Calculated properties

Crystal, Symmetry, System, measured, Method, Result
Ga2AlInP4, Amm2, -, -, LDA, theoretical min. direct gap 1.216 eV
Al₃NAs₂, "I4̄m2, No. 119", -, -, GLLB-SC, theoretical min. direct gap 1.154 eV
P2O5, Fdd2, -, -, HSE06, theoretical min. direct gap 7.430 eV
AsNO, "Cc, No. 9", on the lattice of PNO, -, GW (G0W0 from r²SCAN), theoretical min. direct gap 5.726 eV
MgTl2SiSe4, I-42m, on the lattice of MgTl2SiTe4, -, HSE06, theoretical min. direct gap 1.541 eV
Ba2HgO2Cl2, C2/m, -, -, evGW@r²SCAN, theoretical min. direct gap 6.817 eV
Mg2LaTaO6, R-3, -, -, CAM-B3LYP, theoretical min. direct gap 9.085 eV; polycrystalline shear modulus in the Voigt-Reuss-Hill approximation 85.68 GPa; Young's modulus (Voigt–Reuss–Hill average) 219.1 GPa; C11 294.4 GPa; C12 116.2 GPa; C13 92.93 GPa
MgB₂C₂, "I4/mcm, No. 140", -, -, HLE17, theoretical min. direct gap 1.760 eV
NaAgAl₂S₄, "I4̄, No. 82", +2% biaxial strain in the (001) plane, -, HSE06, theoretical min. direct gap 3.742 eV; E(ε) − E(0) 2.505 meV/atom; direction-averaged in-plane stress σ_ip (positive for tension) 0.902 GPa
CsMg₄P₃, "P4/mmm, No. 123", -, -, r²SCAN0, theoretical min. direct gap 2.885 eV
ZrRhBi, "F4̄3m, No. 216", -, -, QSGW, theoretical min. direct gap 1.721 eV
SnS₂, "Fd3̄m, No. 227", -1.2% uniaxial strain along [001], unstrained SnS2 (P-3m1): smallest direct gap 2.88 eV (optical measurement), RS-DDH, theoretical min. direct gap 2.346 eV